Calculated properties

CoNbRuTi (P4mm, tetragonal); r2SCAN meta-GGA; calculated energy band gap: 0.00 eV
ordered MoSe₁.₅Te₀.₅ (P3m1, trigonal), uniaxial strain ε = +1% along [112̄0]; HSE06@PBE; calculated energy band gap: 0.99 eV; vs lab value: MoSe1.5Te0.5 (alloy, P63/mmc): optical gap 1.42 eV (1 layer, photoluminescence peak)
AsBiLi₂O₆ (P4/m, tetragonal); MACE-MPA-0 (machine-learned potential) (remark: without LO-TO splitting); ω_max(Γ): 760 cm-1
cubic HfO₃Pb (Pm3̄m, cubic); revPBE; conduction-band effective mass: 0.27 m0